Simulation summary

compound, space group, case, method, remark, result, observed
yttrium monoaluminate, "Imma, no. 74", 9 GPa, PET-MAD-S 1.6 (machine-learned potential), -, atomic volume 10 Å³ per atom, YAlO3 (P63/mmc) at ambient pressure: volume = 12.34 Å³/atom (diffraction)
AsSe₄V, -, "sheet, lattice parameters set to AsNbSe₄ values", DFT (LDA), doubtful, E_vac − E_F 5.5 eV, -
molybdenum(IV) selenide, -, "sheet, in-plane uniaxial ε = +2.4%, ⊥ shortest lattice translation", PW91, -, hole effective mass (harmonic mean over directions) 0.659 mₑ, -
rocksalt lead monoselenide, -, "ε_[110] = -1.6%, uniaxial", PET-MAD-S 1.6 (machine-learned potential), without LO-TO splitting, highest phonon wavenumber at q = 0 (without LO–TO splitting) 53 cm^-1, unstrained PbSe (Fm-3m): zone-centre TO phonon = 44 cm⁻¹ (300 K)
GeO₄Si, "P-6m2, no. 187", -, DFT-PBEsol, -, heat of formation -2.2 eV/atom, -
CoRu₃, "Imm2, no. 44", -, DFT-PBEsol, -, unit-cell parameter a 2.662 Å; unit-cell edge length b 8.318 Å; lattice constant c 4.545 Å; mass per unit volume 11.95 g/cm3; average distance from each atom to its closest neighbor 2.561 Å, -
Cu₅Ni₃Pt₂, "C2/m, no. 12", "under uniaxial strain of +3% in the [100] direction, other dimensions fixed", DFT-PBE, doubtful, DOS within ~0.2 eV of E_F 0.693 states/eV per atom, -
Na2O, Pn-3m, -, DFT-PBE, -, softest optical mode frequency at q = 0 (negative if unstable) 34.06 cm^-1, -